Computed values

Compound, Symmetry, Case, Functional, Result, experiment
Ca1 Co4 Ga4 Sr1, P2/c, 2/2 superlattice, DFT (r2SCAN), density 6.076 g/cc; average nearest-neighbour interatomic distance 2.471 Å; unit-cell parameter a 5.565 Å; unit-cell edge length b 10.04 Å; c lattice constant 6.869 Å; β angle of the conventional unit cell 113.9 °, -
Al2 C1 Ni4 Ru2, P4/mmm, -, DFT (r2SCAN), density 8.034 g/cc; average nearest-neighbour interatomic distance 2.182 Å; unit-cell parameter a 3.747 Å; c lattice constant 7.402 Å; mean shortest distance from Ru to any other atom 1.934 Å, -
SrGeN, P4/nmm, -, DFT (r2SCAN), density 5.189 g/cc; average nearest-neighbour interatomic distance 2.072 Å; unit-cell parameter a 3.871 Å; c lattice constant 7.441 Å; average bond length from Sr to its 5 closest atoms 2.707 Å, -
Ta4ReWMnCr, Pmm2, 3 + 3 superlattice, DFT (r2SCAN), density 16.07 g/cc; average nearest-neighbour interatomic distance 2.669 Å; unit-cell parameter a 3.138 Å; unit-cell edge length b 13.39 Å; c lattice constant 8.856 Å, -
body-centered cubic Ag, -, -, DFT (r2SCAN), density 10.24 g/cc; unit-cell parameter a 3.271 Å; average bond length from Ag to its 8 closest atoms 2.832 Å, "Ag (phase not stated): density = 10.5 g/cm³ (293 K, cubic)"
Nb2AlGa, I-4m2, 1 + 1 superlattice, DFT (r2SCAN), density 7.041 g/cc; average nearest-neighbour interatomic distance 2.537 Å; unit-cell parameter a 3.657 Å; c lattice constant 19.93 Å; average bond length from Ga to its 9 closest atoms 2.688 Å; average bond length from Al to its 9 closest atoms 2.688 Å, -
C2 Nb1 Si1, Pmc2₁, -, DFT (r2SCAN), density 5.094 g/cc; average nearest-neighbour interatomic distance 1.923 Å; unit-cell parameter a 3.286 Å; unit-cell edge length b 6.119 Å; c lattice constant 4.701 Å; average bond length from Nb to its 4 closest atoms 2.144 Å, -
CdHgTe2, P3m1, 3 + 3 superlattice, DFT (r2SCAN), density 6.654 g/cc; average nearest-neighbour interatomic distance 2.843 Å; unit-cell parameter a 4.638 Å; c lattice constant 22.83 Å; average bond length from Cd to its 4 closest atoms 2.843 Å; average bond length from Hg to its 4 closest atoms 2.847 Å, -
Au2 Ta3 W3, R-3, 2/2 superlattice, DFT (r2SCAN), density 18.33 g/cc; average nearest-neighbour interatomic distance 2.599 Å; unit-cell parameter a 7.211 Å; c lattice constant 17.96 Å; average bond length from Ta to its 14 closest atoms 2.996 Å; average bond length from W to its 14 closest atoms 2.967 Å, -
Cd1 Hg1 S2, P4/mmm, 3/3 superlattice, DFT (r2SCAN), density 7.529 g/cc; average nearest-neighbour interatomic distance 2.726 Å; unit-cell parameter a 3.857 Å; c lattice constant 16.77 Å; average bond length from Cd to its 6 closest atoms 2.732 Å; average bond length from Hg to its 6 closest atoms 2.769 Å, -
Ba1 Hg1 Sn1 Sr1, P4/mmm, 1/1 superlattice, DFT (r2SCAN), density 6.471 g/cc; average nearest-neighbour interatomic distance 3.514 Å; unit-cell parameter a 5.832 Å; c lattice constant 8.213 Å; average bond length from Sr to its 8 closest atoms 3.483 Å; average bond length from Ba to its 8 closest atoms 3.655 Å, -
C1 Cr1, P6₃/mmc, -, DFT (r2SCAN), density 6.379 g/cc; average nearest-neighbour interatomic distance 2.039 Å; unit-cell parameter a 2.716 Å; c lattice constant 5.217 Å; average bond length from C to its 6 closest atoms 2.039 Å, -
Ir1 Ru1 Ti2, Fm-3m, -, DFT (r2SCAN), density 11.07 g/cc; average nearest-neighbour interatomic distance 2.666 Å; unit-cell parameter a 6.158 Å; average bond length from Ti to its 8 closest atoms 2.666 Å, -
Co1 Fe1 Ge1 Ru1, F-43m, 1/1 superlattice, DFT (r2SCAN), density 9.565 g/cc; average nearest-neighbour interatomic distance 2.534 Å; unit-cell parameter a 5.851 Å; average bond length from Co to its 8 closest atoms 2.534 Å; average bond length from Ru to its 8 closest atoms 2.534 Å, Co1 Fe1 Ge1 Ru1 (F-43m): a = 5.87 Å (powder X-ray diffraction)
TiCo2As2, P-3m1, -, DFT (r2SCAN), density 7.227 g/cc; average nearest-neighbour interatomic distance 2.337 Å; unit-cell parameter a 3.778 Å; c lattice constant 5.865 Å; average bond length from As to its 4 closest atoms 2.271 Å, -
NiAgIn4, P4/nbm, 1 + 1 superlattice, DFT (r2SCAN), density 8.514 g/cc; average nearest-neighbour interatomic distance 2.790 Å; unit-cell parameter a 6.613 Å; c lattice constant 5.581 Å; average bond length from Ag to its 10 closest atoms 2.870 Å; average bond length from Ni to its 10 closest atoms 2.790 Å, -
Al1 In1 Rh2, P-3m1, 3/3 superlattice, DFT (r2SCAN), density 9.655 g/cc; average nearest-neighbour interatomic distance 2.572 Å; unit-cell parameter a 4.379 Å; c lattice constant 10.80 Å; average bond length from In to its 8 closest atoms 2.745 Å; average bond length from Al to its 8 closest atoms 2.633 Å, -
Hf1 N1 Ti1 Zn1, P2/m, 1/1 superlattice, DFT (r2SCAN), density 8.905 g/cc; average nearest-neighbour interatomic distance 2.311 Å; unit-cell parameter a 5.374 Å; unit-cell edge length b 3.121 Å; c lattice constant 7.039 Å; β angle of the conventional unit cell 105.0 °, -
Ag1 Cu1 Pd3 Sb1, Pmmm, 1/1 superlattice, DFT (r2SCAN), density 10.75 g/cc; average nearest-neighbour interatomic distance 2.730 Å; unit-cell parameter a 3.807 Å; unit-cell edge length b 4.117 Å; c lattice constant 12.07 Å; average bond length from Ag to its 12 closest atoms 2.826 Å, -
Cl5 K2 Ti1, P4/mmm, -, DFT (r2SCAN), density 2.159 g/cc; average nearest-neighbour interatomic distance 2.657 Å; unit-cell parameter a 7.016 Å; c lattice constant 4.741 Å; average bond length from K to its 10 closest atoms 3.447 Å, -
NiAs-type TiS, -, -, DFT (r2SCAN), density 4.477 g/cc; average nearest-neighbour interatomic distance 2.476 Å; unit-cell parameter a 3.266 Å; c lattice constant 6.417 Å; average bond length from S to its 6 closest atoms 2.476 Å, "density = 4.46 g/cm³ (hexagonal, theoretical density), a = 3.305, c = 6.36 Å"
Co2 Fe1 Pd3 Pt2, P4/nmm, 2/2 superlattice, DFT (PBEsol), density 13.70 g/cc; average nearest-neighbour interatomic distance 2.593 Å; unit-cell parameter a 3.788 Å; c lattice constant 14.93 Å; average bond length from Pt to its 12 closest atoms 2.727 Å; average bond length from Co to its 12 closest atoms 2.606 Å, -
Al1 Ga1 Ni1 Pt2 Ti1, Pmm2, 1/1 superlattice, DFT (r2SCAN), density 11.58 g/cc; average nearest-neighbour interatomic distance 2.569 Å; unit-cell parameter a 3.873 Å; unit-cell edge length b 3.913 Å; c lattice constant 11.23 Å; average bond length from Al to its 12 closest atoms 2.699 Å, -
Ir5 Pd5 Ta2, P2/c, 2/2 superlattice, DFT (r2SCAN), density 17.20 g/cc; average nearest-neighbour interatomic distance 2.699 Å; unit-cell parameter a 5.539 Å; unit-cell edge length b 7.749 Å; c lattice constant 8.800 Å; β angle of the conventional unit cell 108.5 °, -